Calculated properties

* hexagonal YbZnSn in P6_3mc, No. 186, (11-20) surface, film thickness 9.2 Å: PBEsol theoretical band-gap energy 0.0 eV; vs expt.: bulk YbZnSn (P63mc): band gap = 0 eV (metallic, no gap)
* monoclinic Ge5S2SeTe2 in Cm, No. 8, (010) surface, film thickness 5.9 Å: HISS theoretical band-gap energy 0.6 eV
* orthorhombic Mg5VRh6 in Cmmm, No. 65, (010) surface, film thickness 6.5 Å: vdW-DF-C09 theoretical band-gap energy 0.0 eV
* orthorhombic Al2VO5 in Cmcm, No. 63: r2SCAN (remark: doubtful: the gap is so narrow that the bands may be crossed or inverted) theoretical band-gap energy 0.1 eV